First-principles data

V2WMo (Fm-3m), on the lattice of Ta2WMo by r²SCAN -> average nearest-neighbor distance 2.790 angstrom, average of the 8 shortest interatomic distances from the V site 2.790 angstrom
Ga3 In1 S4 (#6) by GGA-PBEsol (remark: doubtful) -> harmonic mean of the directional hole effective masses 0.618 m_e
Sr2GaNbO6 (Fm-3m) by vdW-DF2 -> cell volume per atom 13.2 Å^3/atom
MgIn2Se4 (P-42m) by r²SCAN -> G_VRH 17.56 GPa, E_Hill 45.09 GPa, elastic constant C11 50.50 GPa, elastic constant C12 33.71 GPa, elastic constant C13 25.85 GPa
C1 N5 V6 (#164) by mBEEF -> cell volume per atom 8.7 Å^3/atom
Ti2NbAl3 (P-6m2) by GGA-PBEsol -> cell volume per atom 16.5 Å^3/atom
orthorhombic-I HfO₂ (#61) by GGA-PBEsol -> E_form -3.55 eV atom⁻¹; vs expt.: HfO2 (monoclinic, P21/c): formation enthalpy = -1144.7 kJ/mol (298 K)
Cs₂AgBiCl₆ double perovskite by r²SCAN (remark: without LO-TO splitting) -> top zone-centre optical mode 275 1/cm; vs expt.: highest zone-centre phonon = 282 cm⁻¹ (powder, Raman)
In1 La3 S1 (#221) by r²SCAN-L -> near-Fermi-level density of states (DOS, window half-width ≈ 0.2 eV) 0.622 states/eV per atom
Hg1 Se1 Sn1 Te1 (#26) by rVV10 (remark: without LO-TO splitting) -> top zone-centre optical mode 152 1/cm
As1 Ga1 In1 P1 (#115) by r²SCAN (remark: without LO-TO splitting) -> top zone-centre optical mode 347 1/cm
ScAsSSe3 (P1) by r²SCAN -> cell volume per atom 26.9 Å^3/atom